First-principles data

DFT (PBEsol) run on BaMg₃Ga₂(100) slab in #12, t_film = 7.7 Å finished: work function φ = 3.3 eV
HSE06+D3(BJ) run on ZrTi₂SnSe₈ in #12, nanosheet, number of layers: 2 finished: work function φ = 6.0 eV
SOGGA run on Fe₂PdNi₆, (001) thin film, ~7 Å thick, indexed on the ordered crystal's axes, outermost Ni replaced by Pt finished: work function φ = 4.9 eV
DFT (PBEsol) run on Pt₃SeTe₅(10-10) slab in #157, t_film = 6.0 Å finished: work function φ = 5.0 eV
DFT (PBEsol) run on Y₆Ru₅Ag, (001) thin film, approximately 7 Å thick, {110} in cubic notation, with rhodium replacing the outermost ruthenium finished: work function φ = 3.6 eV
r2SCAN meta-GGA run on RhPd₅(110) slab in #123, t_film = 3.9 Å finished: work function φ = 5.0 eV
r2SCAN meta-GGA run on Sr₂ZnAl₃(010) slab in #8, t_film = 11.7 Å finished: work function φ = 3.3 eV
DFT-LDA run on Bi₂CuO₄ (copper bismuth oxide) in #139, (100) surface, t_film = 5.9 Å finished: work function φ = 4.9 eV [expt.: Bi2CuO4 (P4/ncc): work function = 5.79 eV (film, UPS secondary-electron cutoff)]
r2SCAN+D4 run on Sr₂ZnO₂I₂, oxygen-site nitrogen (N_{O}) in a sheet, 1/8 substitution finished: work function φ = 5.4 eV
HSE06 hybrid DFT run on ThCd₂(11-20) slab in #191, t_film = 7.5 Å finished: work function φ = 4.0 eV
HISS run on ScCuIn(10-10) slab in #189, t_film = 12.7 Å finished: work function φ = 3.8 eV
BEEF-vdW run on Fe₂Ge, (110) thin film, thickness of about 11 Å, with substitution of the outermost Fe by Ru finished: work function φ = 4.6 eV